| crystal | symmetry | case | method | remark | result | expt. |
|---|---|---|---|---|---|---|
| monoclinic ordered InSe0.25S0.75 | Pm, monoclinic | - | PBEsol | - | ε_s 19.9 | - |
| tetragonal MnNiAl2(110) surface | P4/mmm, tetragonal | 9.9 Å slab | LDA | - | net magnetic moment μ 0.59 μB/atom | - |
| monoclinic HfGeSi4N8 | Pm, monoclinic | - | MACE-MPA-0 (machine-learned potential) | - | incompressibility 192 GPa | - |
| rhombohedral BiSbI6 | R3, rhombohedral | 2D form, number of layers: 3 | r2SCAN+D3(BJ) | - | E_vac − E_VBM 6.33 eV | - |
| monoclinic Ba2SrCdFe2O6 | C2/m, monoclinic | - | SevenNet-l3i5 (machine-learned potential) | - | V/N 16.2 Å3/atom | - |
| ZrSnTe4 | - | 2D form | r2SCAN+D3(BJ) | - | WF 5.44 eV | - |
| stishovite (silicon dioxide) | P42/mnm, tetragonal | (001)-oriented surface, 4.0 Å slab | MACE-MPA-0 (machine-learned potential) | - | surface energy 2.74 J/m^2 | SiO2 (amorphous): mean surface energy = 0.26 J/m² (siloxane (Si-O-Si) surface) |
| tetragonal MnFeAl2 | P4/mmm, tetragonal | - | LDA | - | DOS near E_F (about ±0.2 eV) 0.857 states/eV per atom; ⟨v_F⟩ 2.640 10⁵ m/s; spin polarization around the Fermi energy -50.37 %; highest spin magnetic moment among all atomic sites 2.013 μ_B | - |
| cubic potassium antimonide | Fm-3m, cubic | - | PBEsol | - | lattice constant a 8.398 Å | a = 8.493 Å (powder) |
| Fe2O3 | R-3c | (10-11) surface, 5.8 Å film | PBEsol | - | WF 5.24 eV | Fe2O3 (γ, spinel type, Fd-3m): work function = 3.9 eV |
| monoclinic Bi2VAsO8 | C2, monoclinic | - | PBEsol | - | theoretical widest gap in the density of states around E_F 2.334 eV; theoretical energy of the lowest unoccupied state relative to the highest occupied state 2.334 eV | - |
| Al4Sb3P | P-43m | - | PBE+D3(BJ) | - | harmonic mean of the directional hole effective masses 0.205 m_0; frequency of the highest optical mode at Γ in the computed cell 368.8 cm^-1; alloy formation enthalpy from the F-43m parent compounds AlSb and AlP 51.52 meV per atom | - |
| OsSe2 (osmium diselenide) | - | (001)-cut slab, approximately 9 Å thick, with Te on the outermost Se sites | HSE06 | - | theoretical E_g (direct) 0.791 eV | - |
| trigonal TiV3Al2C2 | P3m1, trigonal | Ga at the Al position (next to 6 Al and 6 V), substitution level 1/8 | PET-OMat-S (machine-learned potential) | - | energy of substitution 0.02 eV | - |
| fluorite-type CoSi2 | Fm-3m | (111) surface, 9.2 Å film | PBEsol | - | surface energy 1.77 J/m^2 | - |
| monoclinic Sc2InGaSi4O14 | C2, monoclinic | - | WC | doubtful: it includes the strain energy of another functional's geometry | alloy formation enthalpy from the C2 parent compounds ScInSi2O7 and ScGaSi2O7 6.854 meV per atom | - |
| hexagonal TiS (titanium(II) sulfide) | P63/mmc, hexagonal | (10-10)-oriented surface, 11.0 Å slab | LDA | - | WF 4.25 eV | - |
| Cd2HgS3 | P3m1 | neutral S vacancy (site 6 of 6), 36-atom cell | PBE0@PBE | - | theoretical widest gap in the density of states around E_F 1.977 eV; theoretical energy of the lowest unoccupied state relative to the highest occupied state 1.977 eV | - |
| W | Im-3m | (110) surface, 8.9 Å film | PBE | - | DOS near E_F (about ±0.2 eV) 0.716 states/eV per atom | - |
| rhombohedral BiRuO3 | R3c, rhombohedral | Sn at the Bi position, substitution level 1/6 | PBEsol | - | energy of substitution -0.38 eV | - |
| orthorhombic magnesium germanium nitride(100) surface | Pna21, orthorhombic | 13.7 Å slab | LDA | doubtful: it includes the strain energy of another functional's geometry | surface energy 1.97 J/m^2 | - |
| monoclinic Ir3Pd2Ni3Si4 | Pm, monoclinic | - | PBE | - | DOS near E_F (about ±0.4 eV) 0.448 states/eV per atom | - |
| InGaAlAs3 | - | (10-10)-cut slab, around 7 Å in thickness, indices relative to the ordered structure's axes | HSE03 | - | theoretical E_g (direct) 1.441 eV | - |
| hexagonal RbNaBeF4 | P63, hexagonal | - | PBEsol+D3(BJ) | - | theoretical band gap 6.35 eV | - |